DFT results

According to PET-OMAD-S (machine-learned potential), Cu$_{6}$Ca$_{6}$As$_{3}$PSb$_{2}$ (P$\bar{6}$, no. 174) has a transverse elastic wave velocity in the polycrystal of 2.917 km s⁻¹ and a Debye temperature from elastic constants of 360.9 K. At the r²SCAN level, the neutral point defect N$_{\mathrm{i}}$ in Ga$_{6}$RhY$_{2}$ (P$\bar{3}$, no. 147) (supercell size: 27 atoms) shows a largest atomic shift in the host crystal of 0.373 Å. At the r²SCAN level, the point defect Lu$_{\mathrm{Sc}}$ (site 1 of 3) in ZrSc$_{3}$ (C2/m, no. 12) (1 in every 24 substituted) shows a substitution energy of 0.1 eV. At the r²SCAN level, Sc4SnGeO4 (Cmmm) shows a reflectivity R(λ = 589 nm) of 15.68 %, an index of refraction at 589 nm of 1.851, an extinction coefficient k at 589 nm of 0.808, an index of refraction at 193 nm of 1.428 and an extinction coefficient k at 193 nm of 1.236. According to HSE, the neutral point defect V$_{\mathrm{P}}$ (next to 4 Al) in Al$_{2}$GaP$_{3}$ (P6$_{3}$mc, no. 186) (relative to the pure elements, supercell of 36 atoms) (remark: doubtful: it includes the strain energy of another functional's geometry) has a defect formation enthalpy ΔH$_{f}$ of 4.7 eV. In the lab, InSe (P63/mmc) shows a band gap of 1.34 eV (single crystal, 17 K, optical absorption edge). According to vdW-DF-cx, beta-InSe has a calculated maximum bandgap in the neighbourhood of the Fermi energy of 0.394 eV and a calculated occupied-unoccupied gap of 0.394 eV. At the r²SCAN level, the (001) surface of Zr8Au (I4/mmm) (8.4 Å film) shows a N(E) within ~0.2 eV of E$_{F}$ of 0.919 states/eV per atom. According to r²SCAN, Sn$_{3}$Pt$_{4}$MgCa$_{2}$ (P$\bar{4}$m2, no. 115) has a N(E) within ~0.4 eV of E$_{F}$ of 0.483 states/eV per atom. At the HSE level, the point defect Na$_{\mathrm{Mg}}$ in V$_{2}$MgO$_{4}$ (I4$_{1}$/amd, no. 141) (1 in every 4 substituted) (remark: not the ground state; doubtful: it includes the strain energy of another functional's geometry) shows a substitution energy of 2.6 eV. At the GGA-PBEsol level, the (110) surface of Au4CuGa2 (Pbam) (10.9 Å film) shows a N(E) within ~0.2 eV of E$_{F}$ of 0.322 states/eV per atom. According to DFT-LDA, the point defect Hf$_{\mathrm{U}}$ in ReUB$_{3}$ (P6$_{3}$/mmc, no. 194) (1 in every 6 substituted) has a substitution energy of -0.1 eV. At the SevenNet-l3i5 (machine-learned potential) level, the (100) surface of Pd8Al2Sb (C2/m) (13.2 Å film) shows a surface formation energy of 1.5 J/m^2. According to r²SCAN, the point defect Pd$_{\mathrm{Pt}}$ in Zn$_{7}$Pt (Fm$\bar{3}$m, no. 225) (dopant: Pd, 25%) has an a of 7.645 Å and a relative variation of the volume per atom of -0.077 %. At the HSE level, the neutral point defect V$_{\mathrm{Ir}}$ in Zn$_{4}$Ir$_{2}$Ca (I4/mmm, no. 139) (relative to the pure elements, supercell of 28 atoms) (remark: doubtful: it includes the strain energy of another functional's geometry) shows a defect formation enthalpy ΔH$_{f}$ of 2.0 eV. According to r²SCAN, the point defect In$_{\mathrm{Ga}}$ in AlGa$_{2}$Ir$_{3}$ (P4/mmm, no. 123) (1 in every 8 substituted) (remark: doubtful: the average over energy may be far from the value at the Fermi level itself, and can even change the other way) has a N(E) within ~0.4 eV of E$_{F}$ of 0.249 states/eV per atom. According to HSE, the point defect Ni$_{\mathrm{Ag}}$ (next to 7 Ag, 2 Au and 2 Ga) in GaAg$_{7}$Au$_{3}$ (P3, no. 143) (1 in every 21 substituted) has a substitution energy of 0.5 eV. According to WC, a (11$\bar{2}$0)-oriented surface of ordered MgS$_{0.5}$Te$_{0.5}$ (R3m, no. 160) (film thickness 10.6 Å) has an ionization potential of 5.6 eV. At the optPBE-vdW level, the neutral point defect Cu$_{\mathrm{i}}$ in Pb$_{7}$S$_{5}$SeTe (Cm, no. 8) (relative to the pure elements, supercell of 42 atoms) (remark: doubtful: it includes the strain energy of another functional's geometry) shows a defect formation enthalpy ΔH$_{f}$ of 1.2 eV. At the DFT-LDA level, the point defect Au$_{\mathrm{Zr}}$ in zircon-type ZrSiO$_{4}$ (1 in every 6 substituted) (remark: doubtful) shows a total spin moment m$_{s}$ of the cell of 0.001 Bohr magnetons and a largest local magnetic moment (spin contribution) of 0.000 Bohr magnetons. At the SCAN+rVV10 level, the point defect Pd$_{\mathrm{Na}}$ in Pb$_{2}$AlNaO$_{6}$ (R3, no. 146) (1 in every 4 substituted) (remark: doubtful: it includes the strain energy of another functional's geometry) shows a substitution energy of 3.2 eV. At the r²SCAN level, a neutral Y-on-Pd antisite (4-fold site) in YPd6Ga4 (P-6m2) (33-atom cell, from the pure elements) shows a defect formation enthalpy ΔH$_{f}$ of 1.6 eV. According to HSE, a (101)-oriented surface of Cr$_{3}$B$_{2}$ (P4/mbm, no. 127) (film thickness 8.9 Å) has a N(E) within ~0.2 eV of E$_{F}$ of 0.417 states/eV per atom. As measured, LaBr3 (P63/m) has a band gap of 5.9 eV. At the sX-LDA level, hexagonal LaBr$_{3}$ (P6$_{3}$/m, no. 176) shows a calculated band gap of 4.3 eV. At the r²SCAN level, a (010)-oriented surface of CsBr$_{3}$ (Pnma, no. 62) (film thickness 13.1 Å) shows an electron affinity of 3.8 eV.